Calculated properties

Q: What does LAK give for perovskite LaScO3?
A: The formation enthalpy is -3.83 eV atom⁻¹.

Q: What does AM05 give for Heusler Ni2VSn?
A: The formation enthalpy is -0.16 eV atom⁻¹.

Q: What does DFT (PBE) give for Na3VB6O13 (space group P212121) (remark: it relaxed far from the starting structure)?
A: The formation enthalpy is -2.37 eV atom⁻¹.

Experimentally, MoSi2 (I4/mmm) has a formation enthalpy of -31.48 kcal/mol (298 K).
Q: What does RPBE give for α-MoSi2 (space group I4/mmm)?
A: The formation enthalpy is -0.46 eV atom⁻¹.

In experiments on ScPt (Pm-3m), the formation enthalpy is -209.6 kJ/mol, or -1.086 eV/atom.
Task: estimate the RPBE result for B2 ScPt (space group Pm-3m).
Answer: formation enthalpy -1.20 eV atom⁻¹

Q: What does DFT (PBE) give for TlBiTe2 (space group R-3m)?
A: The formation enthalpy is -0.31 eV atom⁻¹.

Task: estimate the revPBE+D3 result for kagome metal CsTi3Bi5.
Answer: formation enthalpy -0.26 eV atom⁻¹

Task: estimate the BLYP result for beta-RuP4.
Answer: formation enthalpy -0.36 eV atom⁻¹

Task: estimate the DFT-LDA result for Nd3Ga3Ge2O10S3 (space group P-62c).
Answer: formation enthalpy -2.37 eV atom⁻¹

Measurements on ScNi (Pm-3m) find a formation enthalpy of -89.3 kJ/mol (give or take 0.024, by direct synthesis calorimetry).
Task: estimate the rev-vdW-DF2 result for ScNi (space group Pm-3m).
Answer: formation enthalpy -0.55 eV atom⁻¹

Measurements on GaBr3 (phase not stated) find a formation enthalpy of -92.4 kcal/mol, or -1 eV/atom (298 K).
Q: What does DFT (PBEsol) give for GaBr3 (space group P21/c)?
A: The formation enthalpy is -0.78 eV atom⁻¹.

Task: estimate the DFT (PBEsol) result for In2BP3O12 (space group P63/m).
Answer: formation enthalpy -2.17 eV atom⁻¹

Q: What does r2SCAN+rVV10 give for Eu2ZnGe2OS6 (space group P-421m)?
A: The formation enthalpy is -1.44 eV atom⁻¹.

Q: What does MS2 give for BaSnS2 (space group P21/c)?
A: The formation enthalpy is -1.43 eV atom⁻¹.

Experiment gives UB4 (P4/mbm) a formation enthalpy of -245.7 kJ/mol (298 K).
Q: What does optB86b-vdW give for UB4 (space group P4/mbm)?
A: The formation enthalpy is -0.51 eV atom⁻¹.

Task: estimate the PBE+D3 result for Ag7PbP3S12 (space group P21/c).
Answer: formation enthalpy -0.23 eV atom⁻¹